DFT-r2SCAN predicts that CdBe4S2Se3 [I-4m2] has a Voigt–Reuss–Hill shear modulus of 42.80 GPa, an isotropic Young's modulus in the Voigt–Reuss–Hill (VRH) scheme of 108.8 GPa, a C11 of 147.4 GPa, a C12 of 27.80 GPa and a C13 of 57.66 GPa.
DFT-r2SCAN predicts that TiCdK2O4 [I-4] has a Voigt–Reuss–Hill shear modulus of 12.93 GPa, an isotropic Young's modulus in the Voigt–Reuss–Hill (VRH) scheme of 35.45 GPa, a C11 of 107.1 GPa, a C12 of 34.88 GPa and a C13 of 45.87 GPa.
SevenNet-l3i5 (machine-learned potential) predicts that SnTiSe4 [P-42c] has a Voigt–Reuss–Hill shear modulus of 3.32 GPa, an isotropic Young's modulus in the Voigt–Reuss–Hill (VRH) scheme of 9.22 GPa, a C11 of 20.31 GPa, a C12 of 6.55 GPa, a C13 of 13.36 GPa and a C33 of 20.93 GPa.
PET-OMat-S (machine-learned potential) gives β-AlNi a Voigt–Reuss–Hill shear modulus of 73.47 GPa, an isotropic Young's modulus in the Voigt–Reuss–Hill (VRH) scheme of 190.8 GPa, an energy relative to the CuPt-type phase of -252.6 meV/atom, a Poisson's ratio (Voigt–Reuss–Hill average) of 0.298, a polycrystalline longitudinal sound velocity of 6.571 km s⁻¹ and a transverse acoustic velocity v_T in polycrystalline form of 3.523 km s⁻¹. Experimentally, it has a shear modulus of 71.5 GPa (B2, 298 K), a Young's modulus of 188 GPa (B2, polycrystal, 298 K, stoichiometric) and a Poisson's ratio of 0.313 (polycrystal, 295 K).
DFT (LDA) predicts that Cs3ClBr2 [P-3m1] has a Voigt–Reuss–Hill shear modulus of 6.86 GPa, an isotropic Young's modulus in the Voigt–Reuss–Hill (VRH) scheme of 18.21 GPa, a C11 of 26.73 GPa, a C12 of 10.17 GPa and a C13 of 15.60 GPa.
PET-MAD-S 1.6+D3(BJ) (machine-learned potential) gives Cu2TlCsCl4 [I222] a Voigt–Reuss–Hill shear modulus of 5.25 GPa, an isotropic Young's modulus in the Voigt–Reuss–Hill (VRH) scheme of 14.03 GPa, a Poisson's ratio (Voigt–Reuss–Hill average) of 0.336, a polycrystalline longitudinal sound velocity of 2.216 km s⁻¹, a transverse acoustic velocity v_T in polycrystalline form of 1.100 km s⁻¹ and a θ_D^el of 119.6 K.
PET-OMat-S (machine-learned potential) predicts that PbLu3C [Pm-3m] has a Voigt–Reuss–Hill shear modulus of 64.04 GPa, an isotropic Young's modulus in the Voigt–Reuss–Hill (VRH) scheme of 153.8 GPa, a C11 of 185.4 GPa, a C12 of 35.65 GPa, a C44 of 57.70 GPa and a Poisson's ratio (Voigt–Reuss–Hill average) of 0.201.
PET-OMAD-S (machine-learned potential) gives Sn2Ge5Te7 [R-3m] a Voigt–Reuss–Hill shear modulus of 28.82 GPa, an isotropic Young's modulus in the Voigt–Reuss–Hill (VRH) scheme of 72.29 GPa, a C11 of 84.71 GPa, a C12 of 20.32 GPa, a C13 of 39.78 GPa and a C33 of 72.29 GPa.